Calculated properties

| Crystal | Symmetry | Case | Theory | Bulk elastic modulus [GPa] | lab value |
|---|---|---|---|---|---|
| Al2NP | P3m1, no. 156 | - | LDA | 123 | - |
| Ti4Fe3Re | Im-3m, no. 229 | - | PET-OMAD-S (machine-learned potential) | 193 | - |
| L10 AuCu | P4/mmm, no. 123 | - | PET-OMAD-S (machine-learned potential) | 155 | AuCu (alloy, Fm-3m): bulk modulus 163 GPa ((C11+2C12)/3 from measured elastic constants) |
| TaWMoRu | F-43m | - | r2SCAN | 283 | - |
| tetragonal PdO | P42/mmc, no. 131 | - | PBE | 158 | - |
| NbVSi | P3m1 | - | PET-OMAD-S (machine-learned potential) | 153 | - |
| Cu3Au-type LiAu3 | - | - | PBEsol | 131 | - |
| AlB2As3 | I-4m2, no. 119 | - | PBEsol | 109 | - |
| RbSnAs | P63mc, no. 186 | - | PET-MAD-S 1.6 (machine-learned potential) | 26 | - |
| TiPdGe | F-43m, no. 216 | - | LDA | 162 | - |
| B2AsSb | P-4m2 | +3% biaxial strain in the (100) plane | PBEsol | 95 | - |
| B3N2P | I-4m2, no. 119 | - | GFN1-xTB (tight binding) | 277 | - |
| AuAg2Sn | P-3m1, no. 164 | - | PET-MAD-S 1.6 (machine-learned potential) | 87 | - |
| TiAl2 | Fm-3m, no. 225 | - | PBEsol | 76 | - |
| In4P3As | P-43m, no. 215 | - | PBEsol | 64 | - |
| CaPbSe2 | P4/mmm | - | PBEsol | 53 | - |